Computed values

niobium monophosphide [I4$_{1}$md] (-0.5% biaxial strain parallel to (001)) was studied in rSCAN, where its calculated band gap equals 0.0 eV. When unstrained NbP (non-centrosymmetric tetragonal, I41md) is measured, the band gap is 0 eV (metallic, no gap).
Zn6SSe3Te2 [P3m1] was studied in HSE06@PBE, where its calculated band gap equals 1.1 eV.
Rb$_{2}$AgSb [Cmcm] (+0.8% biaxial strain parallel to (100)) was studied in HSE06@PBE, where its calculated band gap equals 1.8 eV.
SrCd$_{2}$As$_{2}$ [P$\bar{3}$m1] (+3% strain applied along the [1$\bar{1}$00] axis) was studied in GW (G₀W₀@PBE), where its calculated band gap equals 0.6 eV.
MgZnSn$_{2}$O$_{6}$ [R3] was studied in GW (G₀W₀@PBE), where its calculated band gap equals 3.0 eV.
Fe$_{3}$GaN [Pm$\bar{3}$m] was studied in DFT (PBEsol), where its calculated band gap equals 0.0 eV.
Within DFT (PBE), CuFePCl [Pmm2] is found to have a calculated band gap of 0.0 eV.
Within vdW-DF-cx, bismuth monotelluride [R$\bar{3}$m] (+1% biaxial strain parallel to (0001)) is found to have a calculated band gap of 0.0 eV.
HfV2TaN4 [P3m1] was studied in LDA (VWN), where its calculated band gap equals 0.0 eV.
GaAlO$_{3}$ [R$\bar{3}$] (P = 8 GPa) was studied in PBE0@PBE, where its calculated band gap equals 6.6 eV. Measurements on GaAlO3 (alloy, R-3c) find a band gap of 6.45 eV (film, XPS energy-loss onset).
Within DFT (r2SCAN), CaMgCo2Al8 [Cmmm] (+1% biaxial strain in the (001) plane) is found to have a calculated band gap of 0.0 eV.
Within HSE06+D3(BJ), TiZr$_{3}$O$_{8}$ [Pmm2] (lattice parameters set to HfZr$_{3}$O$_{8}$ values) is found to have a calculated band gap of 4.0 eV.
TiIrPd$_{2}$Si$_{4}$ [Pm] (-1% biaxial strain parallel to (001)) was studied in DFT (PBE), where its calculated band gap equals 0.0 eV.
Lu$_{4}$O$_{3}$S$_{3}$ [Cm] was studied in revPBE+D3(BJ), where its calculated band gap equals 1.9 eV.
Within DFT (PBE), elemental sodium [Im$\bar{3}$m] (P = 6 GPa) is found to have a calculated band gap of 0.0 eV. When Na (bcc, Im-3m) at ambient pressure is measured, the band gap is 0 eV (a metal, no gap).
Within DFT (r2SCAN), hexagonal disilver oxide [P$\bar{3}$m1] is found to have a calculated band gap of 0.0 eV. Experimentally, Ag2O (Pn-3m) has a band gap of 1.2 eV (approximate value).
ScTaCd$_{2}$As$_{2}$ [F222] was studied in AM05, where its calculated band gap equals 0.0 eV.
Within DFT (PBE), MgZn$_{2}$O$_{3}$ [C2/m] (C2/m chemical order, 44% hetero-pairs) is found to have a calculated band gap of 1.8 eV. Measurements on MgZn2O3 (alloy, P63mc) find a band gap of 3.99 eV (film, optical transmission).
hafnium(IV) oxide [P4$_{2}$/nmc] (+3% [001]/[100] shear strain) was studied in PW91, where its calculated band gap equals 4.6 eV. Experiment gives unstrained HfO2 (monoclinic, P21/c) a band gap of 5.7 eV.
Within DFT (PBEsol), InGa$_{2}$Al$_{3}$P$_{6}$ [Pm] (+0.5% biaxial strain parallel to (010)) is found to have a calculated band gap of 1.4 eV.
Ba3SrTa2O9 [P63/mmc] (-2.4% biaxial strain in the (10-10) plane) was studied in SCAN, where its calculated band gap equals 4.3 eV.
A 2D slab of SnPt$_{2}$Se$_{3}$S$_{3}$ was studied in HSEsol, where its calculated band gap equals 0.7 eV.
Within GLLB-SC, beta-cristobalite silicon(IV) oxide [I$\bar{4}$2d] is found to have a calculated band gap of 10.1 eV. In experiments on SiO2 (α-quartz, P3121), the band gap is 8.9 eV.
Within rev-vdW-DF2, PtWS$_{2}$Te$_{2}$ [P3m1] is found to have a calculated band gap of 0.0 eV.